DFT results

## RhB (P63/mmc)
fully quasi-harmonic phonons in HSE06 (with r²SCAN's k-mesh correction) results
average linear thermal expansion coefficient at room temperature (HSE06, full QHA): 7.9 ×10⁻⁶ K⁻¹

## triclinic Hf7ZrO16 (P-1)
fully quasi-harmonic phonons in HSE06 (with r²SCAN's k-mesh correction) results
average linear thermal expansion coefficient at room temperature (HSE06, full QHA): 5.7 ×10⁻⁶ K⁻¹

## orthorhombic MgSiN2 (Pna21)
fully quasi-harmonic phonons in HSE06 (with r²SCAN's k-mesh correction) results
average linear thermal expansion coefficient at room temperature (HSE06, full QHA): 3.9 ×10⁻⁶ K⁻¹
observed: linear thermal expansion coefficient 3.82 10⁻⁶/K (polycrystal, 300 K)

## SrLa2O4 (Fd-3m)
fully quasi-harmonic phonons in HSE06 (with r²SCAN's k-mesh correction) results
average linear thermal expansion coefficient at room temperature (HSE06, full QHA): 8.0 ×10⁻⁶ K⁻¹

## PmPd4Hg (F-43m)
fully quasi-harmonic phonons in HSE06 (with r²SCAN's k-mesh correction) results
average linear thermal expansion coefficient at room temperature (HSE06, full QHA): 18.5 ×10⁻⁶ K⁻¹

## monoclinic ZrO2
fully quasi-harmonic phonons in HSE06 (with r²SCAN's k-mesh correction) results
average linear thermal expansion coefficient at room temperature (HSE06, full QHA): 6.1 ×10⁻⁶ K⁻¹
observed: linear thermal expansion coefficient 7.59 10⁻⁶/K (monoclinic, 298 to 1273 K)

## cubic Ga4Si3P4N12 (P-43n)
fully quasi-harmonic phonons in HSE06 (with r²SCAN's k-mesh correction) results
average linear thermal expansion coefficient at room temperature (HSE06, full QHA): 2.1 ×10⁻⁶ K⁻¹

## monoclinic PrBO3 (C2/c)
fully quasi-harmonic phonons in HSE06 (with r²SCAN's k-mesh correction) results
average linear thermal expansion coefficient at room temperature (HSE06, full QHA): 6.7 ×10⁻⁶ K⁻¹